{"compound": "nickel bromide", "space_group": "R-3m", "system": "+2.4% biaxial strain parallel to (0001), zero out-of-plane strain", "method": "r²SCAN+rVV10", "largest spin moment on one atom [μB]": 1.518, "energy relative to the unstrained cell [meV/atom]": 9.070, "mean in-plane stress, positive in tension [GPa]": 2.568, "experiment": "unstrained NiBr2 (R-3m): ordered moment 2 μB (for Ni)"}
{"compound": "KSrZrNbO6", "space_group": "P4/nmm", "system": "+1.5% biaxial strain in the (001) plane", "method": "PBEsol", "remark": "doubtful", "mean electron mass [m_e]": 0.43}
{"compound": "ordered Mg0.5Zn0.5O", "space_group": "R-3m", "system": "+2% biaxial strain parallel to (0001), zero out-of-plane strain", "method": "PBE", "mean electron mass [m_e]": 0.25}
{"compound": "CdInAlTe4", "system": "isolated sheet", "method": "PBE+D3(BJ)", "calculated band gap [eV]": 0.20}
{"compound": "ReSSe", "system": "isolated sheet", "method": "PET-MAD-S 1.6 (machine-learned potential)", "remark": "without LO-TO splitting", "top optical phonon [cm-1]": 331}
{"compound": "defect chalcopyrite zinc gallium selenide", "system": "under +1.5% shear between [110] and [001]", "method": "PBEsol", "mean distance to the nearest neighbour [Å]": 2.433, "shortest distance from Ga to its first shell of neighbours [Å]": 2.428, "longest distance from Ga to its first shell of neighbours [Å]": 2.441}
{"compound": "ordered Ge0.5Si0.5O2", "space_group": "P21212", "system": "biaxially strained by +2.4% in the (100) plane", "method": "PBEsol", "static permittivity": 13.6}
{"compound": "La2CrFeO6", "space_group": "Fm-3m", "method": "PET-OMat-S (machine-learned potential)", "remark": "not the ground state; without LO-TO splitting", "top optical phonon [cm-1]": 634}
{"compound": "hcp rhenium", "method": "PBE", "remark": "doubtful", "lowest optical phonon at the zone centre (negative if imaginary) [cm⁻¹]": 85.80}
{"compound": "KYNb2O6", "space_group": "P4/mmm", "method": "WC", "calculated band gap [eV]": 0.00}
{"compound": "VSnSe4", "system": "isolated sheet, -1% in-plane uniaxial strain perpendicular to the shortest lattice vector", "method": "WC", "remark": "doubtful", "spin polarisation near the Fermi level [%]": 57.64, "largest spin moment on one atom [μB]": 1.112}
{"compound": "A15 niobium-germanium", "method": "optB88-vdW", "volume [Å³/atom]": 17.3, "experiment": "volume 17.25 Å³/atom (diffraction)"}
{"compound": "MgAuP", "space_group": "Pnma", "method": "revPBE", "density of states within about 0.4 eV of the Fermi level [states/eV per atom]": 0.148}
{"compound": "Cd4Hg2SSe5", "space_group": "P3m1", "method": "PET-OMat-S (machine-learned potential)", "shear modulus (Hill average) [GPa]": 15.16, "Young's modulus (Hill average) [GPa]": 40.85, "elastic constant C11 [GPa]": 66.03, "elastic constant C12 [GPa]": 37.69, "elastic constant C13 [GPa]": 29.92, "elastic constant C33 [GPa]": 74.86}
{"compound": "ordered Si0.5Ge0.25Sn0.25", "space_group": "P3m1", "method": "PBE", "lattice constant a [Å]": 4.112, "lattice constant c [Å]": 6.790, "density [g/cm³]": 4.133, "mean distance to the nearest neighbour [Å]": 2.452, "shortest distance from Si to its first shell of neighbours [Å]": 2.375, "longest distance from Si to its first shell of neighbours [Å]": 2.565}
{"compound": "antimony trioxide", "space_group": "Pccn", "system": "+4.5% biaxial strain parallel to (001), zero out-of-plane strain", "method": "HSE06@PBE", "calculated band gap [eV]": 3.23, "experiment": "Sb2O3 (Pccn): optical gap 3.32 eV (taking the transition as direct, at an unstated temperature, by diffuse reflectance, on a powder)"}
{"compound": "ordered Cd0.5Zn0.5Se", "space_group": "R3m", "system": "biaxially strained by +1% in the (0001) plane", "method": "LDA", "volume [Å³/atom]": 24.7}
{"compound": "ordered InTe0.5S0.5", "space_group": "Fmmm", "method": "PET-MAD-S 1.6 (machine-learned potential)", "energy of formation [eV/atom]": -0.47}
{"compound": "VCoAs", "space_group": "Pnma", "method": "PBE", "volume [Å³/atom]": 12.9}
{"compound": "ordered HgS0.6Se0.4", "space_group": "I-4m2", "method": "PBEsol", "volume [Å³/atom]": 26.9}
{"compound": "Ga3AlN2Sb2", "space_group": "Cmm2", "method": "PBEsol", "density of states within about 0.2 eV of the Fermi level [states/eV per atom]": 0.301}
{"compound": "Cd3Zn2S3Se2", "space_group": "R3m", "system": "-4.5% axial strain in the [1-100] direction", "method": "Stillinger-Weber (force field)", "energy relative to the unstrained cell [meV/atom]": 15.42, "uniaxial stress, positive in tension [GPa]": -4.403}
{"compound": "TlAgSe", "space_group": "P4/mmm", "system": "under 15 GPa", "method": "PBEsol", "density of states within about 0.2 eV of the Fermi level [states/eV per atom]": 0.388}
{"compound": "Li4CTe6O", "space_group": "P-62m", "method": "MACE-MPA-0 (machine-learned potential)", "volume [Å³/atom]": 23.6}
{"compound": "TiMoC", "space_group": "R3m", "method": "PBEsol", "energy of formation [eV/atom]": -0.48}
{"compound": "Tl4PtNiH4", "space_group": "P4/mmm", "method": "PBEsol", "volume [Å³/atom]": 15.8}
{"compound": "WMoS3Se", "space_group": "Cm", "system": "biaxially strained by +3% in the (100) plane", "method": "PBE+D3(BJ)", "longest distance from W to its first shell of neighbours [Å]": 2.544, "strain normal to the (100) plane [%]": -1.540}
{"compound": "PdAg5Sn2", "space_group": "Pmm2", "system": "+3% biaxial strain in the (100) plane, other dimensions held", "method": "PBE", "remark": "doubtful", "density of states within about 0.2 eV of the Fermi level [states/eV per atom]": 0.291, "energy relative to the unstrained cell [meV/atom]": 17.62}
{"compound": "YNbO4", "space_group": "P21/c", "method": "PBE", "mean distance from the Y site to its 6 nearest neighbours [Å]": 2.268}
{"compound": "zincblende zinc oxide", "system": "-1.5% axial strain in the [111] direction", "method": "PET-OMat-S (machine-learned potential)", "energy relative to the unstrained cell [meV/atom]": 1.393, "uniaxial stress, positive in tension [GPa]": -2.385}
{"compound": "Ge8SSe7", "space_group": "Cm", "method": "LDA", "hole mass (harmonic mean over directions) [m_e]": 0.352}
{"compound": "Pb2GeSe3", "space_group": "P-3m1", "method": "PBE", "remark": "doubtful: the gap is so narrow that the bands may be inverted", "hole mass (harmonic mean over directions) [m_e]": 0.100}